SnZr3STe7 in #156, biaxially strained by -3.6% in the (0001) plane, cell otherwise fixed | MS2 | calculated band gap: 0.00 eV
zinc-blende aluminum antimonide, shear strain of +1.5% between the [110] and [001] directions | evGW0@r2SCAN | calculated band gap: 1.91 eV [measured: unstrained AlSb (zincblende, F-43m): band gap 1.58 eV (300 K)]
Mg2LaAg2 in I4/mmm | HSE | calculated band gap: 0.00 eV
In2NAs in #26 | HSE | calculated band gap: 0.00 eV
Cd2SnPbPAs3 in #1 | r2SCAN-L | calculated band gap: 0.00 eV
Hf3S5Se in R3 | DD-PBE0 | calculated band gap: 1.70 eV [measured: Hf3S5Se (alloy, P-3m1): band gap 1.73 eV (300 K, optical absorption edge)]
ZrSi2C3 in #44 | HSE | calculated band gap: 1.12 eV
Pb3MgGeTe5 in #160 | r²SCAN | calculated band gap: 0.84 eV
CsCa2TaO5 in #71 | DFT-LDA | calculated band gap: 3.16 eV
SnGeSi4 in #156, pressure: 2 GPa | HSE | calculated band gap: 0.62 eV
β-zirconium monosilicide in #63, ε_[010] = +1.2%, uniaxial | HSE | calculated band gap: 0.00 eV [measured: unstrained ZrSi (B27, Pnma): band gap 0 eV (metallic, no gap)]
SnGeSSe in #160, biaxially strained by +4.5% in the (0001) plane | r2SCAN+rVV10 | calculated band gap: 0.41 eV
tetragonal LaVO4 in I41/amd | BEEF-vdW | calculated band gap: 3.00 eV [measured: LaVO4 (monoclinic monazite, P21/c): band gap 3.4 eV (powder, 300 K, diffuse reflectance)]
PbSi7C8 in #160 | LC-ωPBE+SOC | calculated band gap: 5.43 eV
AlBN2 in #31, pressure: 8 GPa | HSE | calculated band gap: 5.71 eV
YZrCu2 in #225 | AM05 | calculated band gap: 0.00 eV